Simulation summary

* dibismuth tritelluride (space group R-3m), ε_biax = -1.5% in the (0001) plane: PBE+D3(BJ) electron effective mass 0.09 mₑ [observed: unstrained Bi2Te3 (tetradymite, R-3m): electron mass 0.58 m_e (density-of-states)]
* m-hafnium(IV) oxide, at a pressure of 7.5 GPa: PET-MAD-S 1.6 (machine-learned potential) mean atomic volume 11.1 Å³/atom [observed: HfO2 (P21/c) at ambient pressure: volume 11.53 Å³/atom (diffraction)]
* willemite-II Si3N4 (space group I-43d), +1.5% biaxial strain in the (111) plane: PBEsol theoretical band gap 3.66 eV [observed: unstrained Si3N4 (Fd-3m): band gap 5.05 eV]
* GdSeO3Cl (space group Pnma): PBE+U magnetic moment 1.17 μ_B/atom
* TiVSi2 (space group Pmm2), +2.4% biaxial strain parallel to (010), zero out-of-plane strain: r2SCAN mean nearest-neighbor separation 2.555 Å, minimum first-shell distance around V 2.523 Å, longest center-to-vertex distance in the V coordination polyhedron 2.922 Å
* RuNiGeSi (space group P21), +1% uniaxial strain along [010]: PBE mean atomic volume 13.2 Å³/atom
* WRu4Ir (space group Amm2), under uniaxial strain of -3.6% in the [100] direction: PBE electronic density of states near the Fermi level (within about 0.2 eV) 0.804 states/eV per atom
* ZnNiPCl (space group I-4m2), at a pressure of 1.5 GPa: PBE volumetric strain -1.806 %
* RbCa2AsSe (space group I-4m2): PET-OMAD-S+D3(BJ) (machine-learned potential) c11 29.47 GPa, c12 39.41 GPa, c13 18.95 GPa, c33 62.25 GPa, c44 -3.24 GPa
* trigonal K3NaCr2O8, at a pressure of 6 GPa: r2SCAN mean atomic volume 13.9 Å³/atom [observed: K3NaCr2O8 (P-3m1) at ambient pressure: volume 15.96 Å³/atom (diffraction)]
* Hf3TiAl2C2 (space group P-6m2): r2SCAN mean atomic volume 15.9 Å³/atom
* Fe6PtAu (space group P4/mmm): r2SCAN electronic density of states near the Fermi level (within about 0.2 eV) 0.954 states/eV per atom, degree of spin polarisation around E_F -72.76 %, maximum spin magnetic moment on a single atom 2.979 μ_B
* ordered Ge0.5Si0.5O2 (space group P-42_1m): SevenNet-0 (machine-learned potential) ΔH_f -2.13 eV/atom
* H2MnO2 (space group C2/m), under uniaxial strain of -1% in the [100] direction: LAK magnetic moment 0.00 μ_B/atom
* cubic strontium titanium trioxide: PET-MAD-S 1.6 (machine-learned potential) mean atomic volume 11.9 Å³/atom [observed: volume 11.85 Å³/atom (diffraction)]
* BaHo2FeS5 (space group I4/mcm): PBE ΔH_f -1.95 eV/atom
* Hf5NbN6 (space group C2/m), +1% uniaxial strain along [100]: PBEsol lattice parameter a 10.10 Å, lattice constant b 4.469 Å, lattice parameter c 6.308 Å, density ρ 13.16 g/cm³, mean nearest-neighbor separation 2.219 Å, minimum first-shell distance around N 2.193 Å
* ordered MoS0.75Se1.25 (space group P3m1), ε_biax = -1.6% in the (0001) plane: PBE+D3(BJ) ε_⊥ (normal to the (0001) plane) 0.616 %
* TiCoNi2Al2 (space group Amm2): r2SCAN electronic density of states near the Fermi level (within about 0.2 eV) 0.677 states/eV per atom
* tungsten(IV) sulfide (space group P6_3/mmc), under uniaxial strain of -0.75% in the [1-100] direction: GLLB-SC hole conductivity effective mass (directional harmonic mean) 0.658 mₑ [observed: WS2 (single layer, P63/mmc): hole mass 0.4 m_e (monolayer, film, 110 K, ARPES)]
* HgSiS3, 2D slab: rev-vdW-DF2 ΔH_f -0.13 eV/atom
* sulvanite copper niobium sulfide: PBE mean atomic volume 21.2 Å³/atom [observed: volume 20.80 Å³/atom (294 K, diffraction)]
* TaRhCo2 (space group P4/mmm), ε_biax = +0.75% in the (100) plane: PBE (remark: without LO-TO splitting) highest optical phonon frequency at Γ 241 cm^-1
* ScInO3 (space group R3c), ε_biax = +2% in the (0001) plane: PBEsol lattice parameter a 5.509 Å, lattice parameter c 14.12 Å, density ρ 5.577 g/cm³, mean nearest-neighbor separation 2.093 Å, minimum first-shell distance around O 2.079 Å, longest center-to-vertex distance in the O coordination polyhedron 2.287 Å